Computed values

1. Mo$_{2}$Ag$_{6}$O$_{9}$ (R$\bar{3}$m): r2SCAN+U net moment 0.00 μB per atom
2. ScHf3C4 (Pm-3m): DFT-r2SCAN bulk modulus 224 GPa
3. ordered Ba$_{0.5}$Sr$_{0.5}$MgTaN$_{3}$ (Pmmn): DFT-r2SCAN volume 14.5 Å³ per atom
4. Sn$_{2}$W$_{5}$Ta$_{6}$ (I4/mmm): DFT-r2SCAN density 15.60 g/cm³, energy above competing phases 104 meV/atom, cohesive energy 7.23 eV/atom, states at Fermi level 0.78 per eV per atom
5. Ir$_{4}$Zr$_{2}$Li$_{3}$Te$_{12}$ (P2/m): a learned potential, quasi-harmonic to first order, on a structure that the potential relaxed and DFT didn't mean linear thermal expansion at 300 K by a learned potential 16.0 10⁻⁶/K, mean linear thermal expansion from 300 to 1000 K by a learned potential 16.7 10⁻⁶/K, mean Grüneisen parameter at 300 K by a learned potential 1.20, thermal pressure coefficient at 300 K by a learned potential 1.96 MPa/K
6. Zr$_{3}$YN$_{4}$ (R$\bar{3}$m): DFT-r2SCAN shear modulus 154 GPa, Young's modulus 381 GPa
7. Fe$_{2}$Co$_{2}$PbBaF$_{12}$ (Cc): DFT-HSE06 energy of formation -2.73 eV per atom
8. spinel cadmium orthosilicate: DFT-r2SCAN bulk modulus 176 GPa [lab value: Cd2SiO4 (Fddd): bulk modulus 119.5 GPa (by diffraction, on a single crystal)]
9. GaIn$_{5}$Zn$_{6}$As$_{6}$Te$_{6}$ (Pmm2), (110) face: r2SCAN+rVV10 surface energy 0.90 J/m²
10. InNi$_{6}$W (P$\bar{3}$m1), (0001) face, slab: large: DFT-r2SCAN adsorption energy of H by r2SCAN -0.58 eV, adsorption energy of Cl by r2SCAN -1.15 eV, adsorption energy of H less that of Cl by r2SCAN 0.57 eV
11. IrCo$_{3}$Ge$_{3}$Sb$_{6}$Se$_{3}$ (R$\bar{3}$): r2SCAN+rVV10 shear modulus 54 GPa, Young's modulus 136 GPa
12. Ga$_{2}$In$_{2}$Ti$_{7}$B$_{8}$ (Pmn2$_{1}$): DFT-PBEsol bulk modulus 163 GPa
13. Pt$_{8}$ZrSi$_{4}$ (I4/mmm), (001) face: DFT-r2SCAN (remark: perhaps lowered by a distortion) surface energy 0.99 J/m²
14. Li23N8H (P3m1): DFT-HSE06 volume 8.4 Å³ per atom
15. Mo$_{2}$Ti$_{7}$C$_{6}$Sb$_{2}$ (C2/m): DFT-r2SCAN volume 13.4 Å³ per atom
16. Co$_{3}$Ba$_{4}$IO$_{12}$ (Im$\bar{3}$): r2SCAN+U density 6.42 g/cm³, energy above competing phases 54 meV/atom